Calculated properties

Mn₂₁Ta₂C₆ (Fmm2, orthorhombic) / r2SCAN / V/N 11 Å³/atom
UPb₂F₈ (I4/mmm, tetragonal) / r2SCAN+U / V/N 18 Å³/atom
Al₁₁CrCa (C2/m, monoclinic) / r2SCAN / V/N 17 Å³/atom
Pd₂RuLa₆ (P2₁/c, monoclinic) / r2SCAN / V/N 31 Å³/atom
InAu₂Sr₃ (P4/mmm, tetragonal) / r2SCAN / V/N 29 Å³/atom
GaAgMg₄ (C2/m, monoclinic) / r2SCAN / V/N 20 Å³/atom
LaCO₃F (P6̄2m, hexagonal) / r2SCAN / V/N 12 Å³/atom
RhAgO₃ (R3̄, rhombohedral) / r2SCAN / V/N 12 Å³/atom
Cs2S (Pnma) / r2SCAN+rVV10 / V/N 39 Å³/atom; vs experiment: volume 39.93 Å³/atom (diffraction)
In₂Mg₄Ba (P4₂/mnm, tetragonal) / r2SCAN / V/N 28 Å³/atom
PmO₃H₃ (P6₃/m, hexagonal) / r2SCAN / V/N 9 Å³/atom
Sn₃Ce₅ (P6₃/mcm, hexagonal) / r2SCAN / V/N 32 Å³/atom; vs experiment: Sn3Ce5 (I4/mcm): volume 30.59 Å³/atom (diffraction)
Mg2FeTeO6 (P1) / r2SCAN+U / V/N 11 Å³/atom
Ga₃PdRu₂ (Cmmm, orthorhombic) / r2SCAN / V/N 14 Å³/atom
MnNiDy₂O₆ (P2₁/c, monoclinic) / r2SCAN+U / V/N 11 Å³/atom
AlIn₃Y₃ (C2/m, monoclinic) / r2SCAN / V/N 26 Å³/atom
SnCdCs₂ (Cmcm, orthorhombic) / r2SCAN / V/N 47 Å³/atom
Mo₃Ti₂Si₄ (P2₁/c, monoclinic) / r2SCAN / V/N 15 Å³/atom
RbScPuBr6 (P-31c) / r2SCAN+rVV10 / V/N 37 Å³/atom
C14H8ClCuN5O4 (Cc) / r2SCAN+rVV10 / V/N 11 Å³/atom
Mg₂Sc₄Y (Cmmm, orthorhombic) / r2SCAN / V/N 26 Å³/atom
CeTlSe₂ (R3̄m, rhombohedral) / r2SCAN+rVV10 / V/N 31 Å³/atom
ZnCu₄Mg₅ (P4/mmm, tetragonal) / r2SCAN / V/N 16 Å³/atom
Sn2SiS4 (P21/c) / r2SCAN+rVV10 / V/N 25 Å³/atom